First-principles data

- iron disilicide in P6/mmm, no. 191: r2SCAN meta-GGA volume 13 A^3/atom [measured: FeSi2 (P4/mmm): volume = 12.88 Å³/atom (diffraction)]
- Mg$_3$BeS$_2$Te$_2$ in R3m, no. 160: r2SCAN meta-GGA volume 25 A^3/atom
- In$_3$BAs$_4$ in Amm2, no. 38: MACE-MPA-0 (machine-learned potential) volume 25 A^3/atom
- bcc elemental iron, uniaxial strain ∥ [111]: -2.4%: PET-OMat-S (machine-learned potential) volume 11 A^3/atom [measured: unstrained Fe (Im-3m): volume = 11.77 Å³/atom (300 K, diffraction)]
- C$_7$H$_8$Te in P2$_1$, no. 4: r2SCAN+D3(BJ) volume 11 A^3/atom
- columbium: SevenNet-l3i5 (machine-learned potential) volume 18 A^3/atom [measured: volume = 18.07 Å³/atom (diffraction)]
- MoIn$_2$O$_6$ in I$\bar{4}$2m, no. 121: DFT-LDA volume 12 A^3/atom
- CuPdRh$_6$ in C2/m, no. 12, 50% unlike-species pairs, C2/m ordering: DFT (PBEsol) volume 13 A^3/atom
- L12-ordered Pt$_3$Co, uniaxial strain ∥ [001]: -1%: MEAM (force field) volume 14 A^3/atom [measured: unstrained Pt3Co (Pm-3m): volume = 14.06 Å³/atom (diffraction)]
- SnIn$_6$Sr$_2$ in P$\bar{3}$m1, no. 164: MS-PBEl volume 29 A^3/atom
- Pb$_2$SnLa$_6$ in Amm2, no. 38: HSE06 hybrid DFT volume 34 A^3/atom
- SnCa$_3$O$_5$ in I4/mcm, no. 140: r2SCAN meta-GGA volume 14 A^3/atom